Simulation summary

Crystal; Symmetry; System; Theory; Calculated direct gap E_g,dir [eV]; measured
TlNaZn3O4; Cm; -; HSE06; 3.212; -
YIn3N4; Pm-3m; on the lattice of ScIn3N4; HSE06; 1.464; -
C2H6Cl5SeTa; Cmc21; (001) in-plane biaxial strain of +2%; r2SCANh; 3.278; -
N; P63/mmc; -; HSE06+D3; 9.330; N2 (Pa-3): optical gap 8.5 eV (film, 6 K, VUV absorption)